DFT results

DFT (PBEsol) predicts that TaFeRu2 [Fm-3m, no. 225] has a computed band gap of 0.00 eV.

DFT (PBEsol) gives tetragonal CaTiO3 [I4/mcm] (+1.5% uniaxial strain along [100]) a computed band gap of 2.29 eV. Experiment gives unstrained CaTiO3 (Pnma) a band gap of 3.24 eV (powder, diffuse reflectance).

rSCAN predicts that InAgNi [P3m1, no. 156] (+2% uniaxial strain along [1-100]) has a computed band gap of 0.00 eV.

DFT (PBEsol) predicts that Zn5MgO6 [Cm, no. 8] (-1.5% biaxial strain in the (001) plane) has a computed band gap of 1.22 eV.

GW (G0W0@PBE) gives SrAs2O6 [P-31m, no. 162] a computed band gap of 5.43 eV.

PBE0 gives HgSe [P3_221, no. 154] a computed band gap of 2.59 eV. Experiment gives HgSe (F-43m) a band gap of 0.0 eV (zero-gap material).

HSE06@PBE predicts that ordered Ge0.5Sn2.5N4 [F-43m, no. 216] (-1.5% uniaxial strain along [001]) has a computed band gap of 1.48 eV.

GFN1-xTB (tight binding) gives HfSi5N8 [I-4, no. 82] a computed band gap of 2.04 eV.

PBE+D4 predicts that Al3In3AsSb5 [Pm, no. 6] (remark: doubtful: so small a gap may close between the k-points) has a computed band gap of 0.04 eV.

LDA (VWN) gives ordered Sc0.25Ga0.75N [P-6m2, no. 187] a computed band gap of 0.82 eV.

AM05 gives WMoTe4 [P-3m1] a computed band gap of 0.69 eV.

HSE06@PBE predicts that Ge2SiN4 [Cc, no. 9] (+1.12% shear strain between [010] and [001]) has a computed band gap of 4.15 eV.

DFT (PBE) predicts that MnCdS2 [Cm, no. 8] (on the lattice of CdZnS2) has a computed band gap of 0.26 eV. Experimentally, unstrained Mn0.5Cd0.5S (alloy) has an optical gap of 2.24 eV (powder, direct-gap plot, (αhν)^2, diffuse reflectance Tauc plot).

B3PW91 predicts that Tl3SbTe3 [R3m, no. 160] has a computed band gap of 1.35 eV.

rev-vdW-DF2 gives MgGeO2 [P4mm, no. 99] a computed band gap of 1.49 eV.

B3LYP gives GeBiSb3S7 [P3m1] a computed band gap of 1.40 eV.

PBE0@PBE predicts that Ga4TeSe3 [P3m1] (+2.4% uniaxial strain along [11-20], other dimensions held) has a computed band gap of 1.59 eV.

DFT (PBEsol) predicts that MgCdSnGeO6 [R3] (-1.5% biaxial strain in the (0001) plane) has a computed band gap of 1.70 eV.

DFT (PBEsol) gives Li3N-type Na3N (+2.25% shear strain between [0001] and [1-100]) a computed band gap of 0.00 eV.

DFT (PBE) gives Cr2Fe2C [P4/mmm] (-2% uniaxial strain along [001]) (remark: doubtful) a computed band gap of 0.00 eV.

DFT (PBEsol) gives orthorhombic tridymite (SiO2) [C222_1, no. 20] (+1.5% biaxial strain in the (001) plane, other dimensions held) a computed band gap of 5.56 eV. When unstrained SiO2 (amorphous, fused silica) is measured, the band gap is 9.0 eV (298 K).

DFT-LDA gives Ru3Mo3P2 [Pm, no. 6] a computed band gap of 0.00 eV.

hybrid DFT (HSE06) predicts that Cs2NaGaF6 [Fm-3m] has a computed band gap of 7.98 eV.

PBE+D3(BJ) predicts that In3GaPAs3 [Pmm2] (-3% biaxial strain in the (001) plane) (remark: doubtful: so small a gap may close between the k-points) has a computed band gap of 0.04 eV.